Computed values

* TaCrMo2P4 (Pmm2): GGA-PBEsol E_form -0.74 eV atom⁻¹
* LiCoMoO4 (P4122): PBE+U E_form -1.93 eV atom⁻¹
* NaSb (P21/c): GGA-PBE E_form -0.33 eV atom⁻¹ [measured: formation enthalpy = -62.75 kJ/mol (298.15 K, National Bureau of Standards selected value)]
* Hf2Zr2SnS10 (P-3m1): PBE+D3(BJ) E_form -1.47 eV atom⁻¹
* Mg14InSb (P-6m2): MACE-MPA-0 (machine-learned potential) E_form -0.05 eV atom⁻¹
* La3LuO6 (Cm): r²SCAN+rVV10 E_form -3.74 eV atom⁻¹
* LiCdFeF6 (P-31c): PBE+U E_form -2.75 eV atom⁻¹
* rh-In2O3: r²SCAN+rVV10 (remark: doubtful: it includes the strain energy of another functional's geometry) E_form -1.91 eV atom⁻¹ [measured: formation enthalpy = -925.92 kJ/mol (α, 298 K)]
* LiCs3BrICl2 (P4/mmm): GGA-PBEsol E_form -1.69 eV atom⁻¹
* LaZn2InAs (P4/nmm): PET-OMat-S (machine-learned potential) E_form -0.45 eV atom⁻¹
* NbBGe2 (R3m): GGA-PBE (remark: doubtful: it includes the strain energy of another functional's geometry) E_form 0.15 eV atom⁻¹
* ScTlTe2 (I4/mcm): WC (remark: doubtful: it includes the strain energy of another functional's geometry) E_form -0.76 eV atom⁻¹
* NbSn3S6Se2 (Cm): MACE-MPA-0 (machine-learned potential) E_form -0.50 eV atom⁻¹
* KBiHf2O6 (I-42m): MACE-MPA-0 (machine-learned potential) E_form -2.81 eV atom⁻¹
* CuSn3O4 (Pmm2): GGA-PBEsol (remark: doubtful: it includes the strain energy of another functional's geometry) E_form -1.12 eV atom⁻¹
* Li2TaNbS6 (R3): GGA-PBE E_form -0.95 eV atom⁻¹